TaTi3Si2Ge2 [Pmmm, no. 47], neutral Ti_Ta, cell size N_atoms = 32 | DFT-r2SCAN | DOS within ~0.4 eV of EF 0.541 states/eV per atom
pyrite-type RhTe2, neutral v_Te, supercell size: 24 atoms, chemical potential limit: Te-rich | DFT-PBEsol | defect formation enthalpy ΔHf 2.06 eV
GeSi5 [I-4m2, no. 119], (100) slab, hydrogen-terminated film, 5.9 Å thick | DFT-PBE | CBM depth below vacuum 3.35 eV
Sc2InGaO6 [R3, no. 146], Pb_Ga, on 1 of 4 sublattice sites | DFT-r2SCAN | substitution energy E_sub 3.58 eV
ScZnInO4 [R3m, no. 160] | DFT-r2SCAN | electron effective mass 0.29 m₀
Ni4SiGe3 [Pm, no. 6], Al_Ge (site 3 of 3), dopant: Al, 16.7% | DFT-PBE | ⟨dNN⟩ (dopant site, 6-fold coordination) 2.453 Å | volume change per atom -0.526 %
HfC, (001) thin film, ~12 Å thick, outermost Hf replaced by Zr | DFT-PBEsol | DOS within ~0.2 eV of EF 0.158 states/eV per atom
2H-SiC [P63mc, no. 186], (11-20) slab, hydrogen-terminated film, 10.8 Å thick | HSEsol | theoretical energy gap 3.64 eV [measured: bulk SiC (2H, P63mc): band gap 3.3 eV (298 K, indirect, approximate)]
2H-GaS, 2D sheet, layer number N = 1 | revPBE+D3 | ionization potential (IP) 6.04 eV [measured: GaS (P63/mmc): ionisation energy 6.5 eV (ultraviolet photoemission in ultrahigh vacuum)]
CuAl2-type Zr2Ni, Ti_Zr, on 1 of 16 sublattice sites | DFT-PBE | DOS within ~0.4 eV of EF 1.199 states/eV per atom
bixbyite In2O3 [Ia-3], neutral In vacancy (site 1 of 2), 40-atom cell | DFT-PBE | theoretical widest gap in the density of states around EF 0.896 eV | theoretical HOMO-LUMO gap 0.000 eV [measured: undoped In2O3 (bixbyite, Ia-3): band gap 2.7 eV (indirect, from optical absorption, approximate)]
ThCd3, (0001) thin film, ~10 Å thick, outermost Cd replaced by Hg | r2SCAN+SOC | work function φ 3.56 eV
BiSbSeTe2 [R3m], sheet, 2 layers | HSE06@PBE (remark: doubtful) | ionization potential (IP) 5.06 eV
CSi4 [C2/m, no. 12], (110) slab, d_slab = 4.8 Å | PET-OMat-S (machine-learned potential) | E_surf 0.87 J m⁻²
InGa2Al3P6 [Cm] | HSE06@PBE | theoretical energy gap 2.24 eV
PbSi2N4 [I-42d, no. 122], Al_Pb, on 1 of 4 sublattice sites | DFT-PBE | total spin moment per cell 1.001 μ_B | largest atomic spin magnetic moment 0.061 μ_B
ScGaInAlO6 [Cm, no. 8] | DFT-PBEsol | atomic volume 11.8 Å³/atom
Mg5S4Te [R-3m, no. 166], neutral v_Mg (site 2 of 3), cell size N_atoms = 30 | DFT-PBEsol | DOS within ~0.4 eV of EF 0.151 states/eV per atom
RbAu3Se2 [P-3m1, no. 164], Bi_Se, on 1 of 12 sublattice sites | DFT-PBE | cell length a 6.150 Å | lattice parameter c 5.863 Å | ⟨dNN⟩ (dopant site, 3-fold coordination) 2.737 Å | volume change per atom -0.326 %
MgAl3B8 [Pmmm, no. 47], neutral C_i, 48-atom host supercell, chemical potentials taken from the elemental phases | DFT-PBE (remark: doubtful: it includes the strain energy of another functional's geometry) | defect formation enthalpy ΔHf 3.49 eV
wilkmanite (Ni3Se4) [C2/m, no. 12], (001) slab, d_slab = 10.5 Å | DFT-PBE | DOS within ~0.2 eV of EF 0.680 states/eV per atom
periclase (MgO), (110) slab, d_slab = 7.5 Å | HSE06@PBE | theoretical lowest direct bandgap 3.461 eV [measured: bulk MgO (Fm-3m): band gap 7.7 eV (direct, optical)]
TiSi [Cmmm, no. 65], (100) slab, d_slab = 9.0 Å | SevenNet-l3i5 (machine-learned potential) | E_surf 1.39 J m⁻²
Al2NP [P3m1, no. 156], (11-20) slab, d_slab = 3.4 Å | vdW-DF-C09 | CBM depth below vacuum 3.02 eV
Mg3La [Fm-3m], Nd substituting for La, 1 in 8 | DFT-PBEsol | total spin moment per cell 3.956 μ_B | largest atomic spin magnetic moment 3.265 μ_B
Pt3In2 [P63/mmc, no. 194], (0001) slab, d_slab = 13.7 Å | PET-OMat-S (machine-learned potential) | E_surf 0.67 J m⁻²
BaSr3Zr4O12 [Pm, no. 6] | DFT-PBE | atomic volume 14.4 Å³/atom
ZrO2, (100) thin film, slab thickness of about 9 Å | HSE03 | ionization potential (IP) 5.86 eV
double perovskite La2CoRuO6, (010) slab, d_slab = 8.6 Å | DFT-PBE | magnetic moment 0.50 Bohr magnetons per atom
TaW2MoS8 [Pmm2, no. 25] | PBE+D3(BJ) | DOS within ~0.4 eV of EF 0.217 states/eV per atom | G_VRH 43.41 GPa | aggregate Young's modulus Y (VRH) 105.9 GPa | isotropic Poisson ratio (VRH) 0.220
Co2NiSi6 [P-3m1] | DFT-PBEsol | formation energy from the elements -0.57 eV atom⁻¹
WMo3Se2Te6 [P-6m2, no. 187], P_Se, on 1 of 6 sublattice sites | PET-OMat-S (machine-learned potential) (remark: doubtful: it includes the strain energy of another functional's geometry) | substitution energy E_sub 1.00 eV